| Crystal | Space group | System | Theory | Remark | Result | measured |
|---|---|---|---|---|---|---|
| CsC2N5 | C2/c | (001) surface, 6.0 Å film | HSE12 | - | E_vac − E_CBM 1.25 eV | - |
| trigonal NaCu4S4 | P-3m1 | - | SCAN | - | near-Fermi-level density of states (DOS, window half-width ≈ 0.4 eV) 0.256 states/eV per atom | - |
| orthorhombic La2Al2Ge | Cmcm | neutral Ge interstitial (Ge_i), 30-atom cell | r²SCAN | - | maximum host-atom displacement 1.429 angstrom | - |
| trigonal InZnVF6(11-20) surface | P312 | 5.3 Å film | PBEsol+U | - | IP 5.62 eV | - |
| 2H-Si | - | Ti substitutional (TiSi), 1 in 36 | HSE | - | calculated largest gap near EF 1.119 eV; calculated E_LUMO − E_HOMO 1.119 eV | undoped Si (4-layer polytype, P63/mmc): band gap 1.2 eV (optical transmission) |
| trigonal Pb2SnSTe2(11-20) surface | P3m1 | 4.4 Å film | MS1 | - | E_vac − E_CBM 3.40 eV | - |
| LaYPt2 | Amm2 | - | GGA-PBEsol | - | near-Fermi-level density of states (DOS, window half-width ≈ 0.4 eV) 0.656 states/eV per atom | - |
| rhombohedral CsLaS2 | R-3m | P substitutional on S (PS), 1 in 14 | GGA-PBEsol | - | total spin magnetic moment of the cell 1 Bohr magnetons; max. atomic spin moment ms 0.240 Bohr magnetons | - |
| rhombohedral RbCrC2O6 | R-3 | - | PBEsol+DMFT | - | maximum long-time d-shell magnetic moment in the paramagnetic phase 2.949 Bohr magnetons; maximum short-time (τ = 0) d-shell moment 3.086 Bohr magnetons | - |
| monoclinic Ge4S2SeTe(010) surface | P2_1/m | 9.8 Å film | WC | - | IP 4.66 eV | - |
| Au5In9Sn | Cm | - | GGA-PBEsol | - | lattice parameter a 8.061 angstrom; cell length b 4.639 angstrom; c lattice constant 19.02 angstrom | - |
| HfTiNi2Cu2In2 | P-4m2 | Tl substituting for In (site 1 of 2), 1 in 8 | r2SCAN+SOC | - | near-Fermi-level density of states (DOS, window half-width ≈ 0.4 eV) 0.452 states/eV per atom | - |
| monoclinic KAs2 | C2/m | Cs substitutional on K (CsK), 1 in 12 | SOGGA | doubtful: it includes the strain energy of another functional's geometry | energy of substitution 0.00 eV | - |
| trigonal Al6N5P | P31m | neutral N-on-Al antisite defect (NAl) (site 2 of 3), 36-atom cell, from the pure elements | r²SCAN | - | formation enthalpy 10.08 eV | - |
| Au4Cu3In | Fmmm | - | TM | - | calculated energy band gap 0.00 eV | - |
| Mg2Si | Fm-3m | (311) surface, 22.9 Å film | HSE12s | - | E_vac − E_CBM 3.56 eV | - |
| melilite-type Be2Y2SiO7(100) surface | - | 3.6 Å film | GGA-PBEsol | - | surface energy γ 1.37 J m⁻² | - |
| rhombohedral CsScS2 | R3m | Sb substitutional on S (SbS) (site 2 of 2), 1 in 14 | GGA-PBEsol | - | energy of substitution 3.78 eV | - |
| rhombohedral SrCa2Mg2Ga2(11-20) surface | R-3m | 12.1 Å film | PET-OMat-S (machine-learned potential) | - | surface energy γ 0.64 J m⁻² | - |
| epsilon-TiO | - | - | MGGAC | doubtful: the average over energy may be far from the value at the Fermi level itself, and can even change the other way | near-Fermi-level density of states (DOS, window half-width ≈ 0.4 eV) 0.146 states/eV per atom | - |
| Na2PtTe2 | Cmc21 | (100) surface, 7.8 Å film | HSE12s | - | calculated Eg^dir 1.670 eV | - |
| Pd20Te7 | R-3 | Pt substituting for Pd (site 3 of 4), 1 in 20 | r²SCAN | - | near-Fermi-level density of states (DOS, window half-width ≈ 0.4 eV) 0.431 states/eV per atom | - |
| orthorhombic V3C | Cmcm | - | r2SCAN+rVV10 | - | near-Fermi-level density of states (DOS, window half-width ≈ 0.4 eV) 0.519 states/eV per atom | - |
| orthorhombic ordered AgTe0.5S0.5(100) surface | Cmc2_1 | 6.7 Å film | GGA-PBEsol | - | surface energy γ 0.23 J m⁻² | - |